DFT results

Q: What does DFT-r2SCAN give for ordered InP0.4As0.6 (I-4m2, tetragonal) ((110) in-plane biaxial strain of +0.8%)?
A: The calculated smallest valence-to-conduction band gap at the same k-point is 0.327 eV.
In the lab, InP0.4As0.6 (alloy, F-43m) shows a band gap of 0.79 eV (film, 77 K, photoluminescence).

Q: What does DD-PBE0 give for Ga2Se2Te (I4_1md, tetragonal) ((100) in-plane biaxial strain of -1%)?
A: The calculated smallest valence-to-conduction band gap at the same k-point is 2.604 eV.

Q: What does TASK give for BaZn2O3 (Immm, orthorhombic)?
A: The calculated smallest valence-to-conduction band gap at the same k-point is 3.436 eV.

Task: estimate the mBEEF result for C4H6N2Te3 (P2_1/c, monoclinic).
Answer: calculated smallest valence-to-conduction band gap at the same k-point 1.916 eV

Task: estimate the GW (G0W0@HSE06) result for LaYIn2O6 (P4/mmm, tetragonal).
Answer: calculated smallest valence-to-conduction band gap at the same k-point 4.516 eV

Task: estimate the DD-RSH-CAM result for KBa2BiO5 (Immm) (-1% biaxial strain in the (010) plane).
Answer: calculated smallest valence-to-conduction band gap at the same k-point 4.640 eV

Task: estimate the DFT-HSE06 result for cadmium orthogermanate (Cd2GeO4) (Pbam, orthorhombic) (constrained to the Cd2SnO4 lattice).
Answer: calculated smallest valence-to-conduction band gap at the same k-point 1.634 eV

Task: estimate the evGW0@r²SCAN result for GaAlPAs (Pmm2) (at 6 GPa).
Answer: calculated smallest valence-to-conduction band gap at the same k-point 2.123 eV

Q: What does rSCAN give for LiICl2 (P6_3/mmc, hexagonal) (under 2 GPa pressure)?
A: The calculated smallest valence-to-conduction band gap at the same k-point is 0.692 eV.

Q: What does DFT (LDA) give for Ba5Sb2OSe (P4/mmm) (on the lattice of Ba5Bi2OSe)?
A: The calculated smallest valence-to-conduction band gap at the same k-point is 0.802 eV.

Task: estimate the HSE06+D3(BJ) result for C10H18Br2N4Te2Sn (P-1, triclinic).
Answer: calculated smallest valence-to-conduction band gap at the same k-point 3.821 eV

Task: estimate the PBE0 result for Sr6Ca6SnSi5 (P-6, hexagonal) (under biaxial strain of +1.5% in the (0001) plane, other dimensions fixed).
Answer: calculated smallest valence-to-conduction band gap at the same k-point 1.017 eV